Na2NiO2 [Immm], +3% uniaxial strain along [100] | DFT (LDA) | calculated Eg^dir 0.973 eV
Si₃P₄ [No. 173] | DFT (LDA) | calculated Eg^dir 0.533 eV
AlInPAs [R3m], -0.8% biaxial strain in the (11-20) plane | DFT (LDA) | calculated Eg^dir 0.868 eV
ZrAsBr, freestanding sheet, +2% in-plane biaxial strain | DFT (PBE) | calculated Eg^dir 1.959 eV
Hf₂N₂O [No. 164] | DFT (PBEsol) | calculated Eg^dir 2.038 eV
β-Sn3N4 [P63/m] | LAK | calculated Eg^dir 0.581 eV; vs observed: Sn3N4 (γ, spinel, Fd-3m): band gap 1.55 eV
Na₂TaNbO₆ [No. 25] | DFT (r2SCAN) | calculated Eg^dir 2.697 eV
Hf3GeO8 [P2/m] | DFT (PBE) | calculated Eg^dir 2.431 eV
aluminium antimonide (AlSb) | MS2 | calculated Eg^dir 2.244 eV; vs observed: smallest direct gap 2.3 eV (300 K)
HfZrN₂F₂ [No. 115], +3% uniaxial deformation along [110] | HSE06@PBE | calculated Eg^dir 4.999 eV
rock-salt caesium chloride, +1% uniaxial deformation along [111] | GW (G0W0 from PBE) | calculated Eg^dir 7.637 eV; vs observed: unstrained CsCl (Pm-3m): band gap 8.3 eV
A-lanthanum sesquioxide | HSE03 | calculated Eg^dir 5.250 eV; vs observed: La2O3 (C-form, Ia-3): optical gap 5.6 eV (film, onset of strong absorption, UV absorption edge)